Simulation summary

compound  space group  case  theory  remark  average volume per atom [Å3/atom]  observed
ordered ZnS$_{0.25}$Se$_{0.75}$  P3m1, No. 156  pressurized to 4.5 GPa  DFT-HSE06  -  21.0  -
Zn$_{3}$MgS$_{2}$Se$_{2}$  Cmm2, No. 35  -  PET-OMat-S+D3(BJ) (machine-learned potential)  -  21.7  -
HgTa$_{3}$  Pm-3n, No. 223  -  SCAN  -  17.8  -
HgB2C8N8  P-3m1  +1.5% biaxial strain in the (0001) plane  HSE06+D3  -  17.0  -
AlNiCoNb  F-43m, No. 216  pressurized to 1.5 GPa  DFT-HSE06  doubtful  13.3  -
Rh$_{9}$V$_{2}$Hf  P-3m1, No. 164  +1.6% equibiaxial strain in (0001)  DFT-r2SCAN  -  14.3  -
Pd2PtAl3  P4/mmm  -  PET-OMat-S (machine-learned potential)  -  14.6  -
Ti$_{3}$WN$_{4}$  P3m1, No. 156  -  DFT-PBEsol  -  11.8  -
Y$_{4}$OS$_{3}$  Cmmm, No. 65  -  HISS  -  19.1  -
ThHfCl$_{8}$  I-4m2, No. 119  -  DFT-r2SCAN  -  25.3  -
Ga3AlP4  I-42m  -  r2SCAN+D4  -  20.1  -
Cu3Pt  R-3m  -  PET-OMat-S (machine-learned potential)  -  13.1  -
Sr$_{3}$Ra$_{3}$S$_{2}$O$_{4}$  P-1, No. 2  -  DFT-PBEsol  -  23.7  -
NbP2  C2/m  +1.2% uniaxial strain along [010]  r2SCAN+rVV10  -  16.1  -
W  -  uniaxial strain ε = +1% along [111]  optB86b-vdW  -  15.9  unstrained W (Im-3m): volume 15.85 Å³/atom (diffraction)
Pt$_{5}$PdCo$_{2}$  I4/mmm, No. 139  uniaxial strain ε = +2.4% along [001]  r2SCAN+rVV10  -  14.4  -
Zn$_{4}$TiTa  Pmmm, No. 47  -  HSE03  -  15.3  -
SiS$_{2}$  P3$_{2}$21, No. 154  -  DFT-PBEsol  -  21.0  SiS2 (I-42d): volume 21.34 Å³/atom (diffraction)
WBaN$_{3}$  C2/m, No. 12  -  PET-OMAD-S (machine-learned potential)  -  16.7  -
Ni$_{3}$CoS$_{4}$  P-43m, No. 215  -  optB88-vdW  -  16.5  -
Cu2CdSnSeTe3  Cm  +1.5% uniaxial strain along [010]  HISS  -  28.8  -
Na$_{2}$S  P4$_{2}$/mnm, No. 136  -  DFT-HSE06  -  27.4  Na2S (Fm-3m): volume 23.39 Å³/atom (diffraction)
Mo$_{2}$VNb  P4/mmm, No. 123  -  AM05  -  15.2  -
Re$_{3}$Se$_{4}$Te$_{2}$  P-3m1, No. 164  -  vdW-DF2  -  26.1  -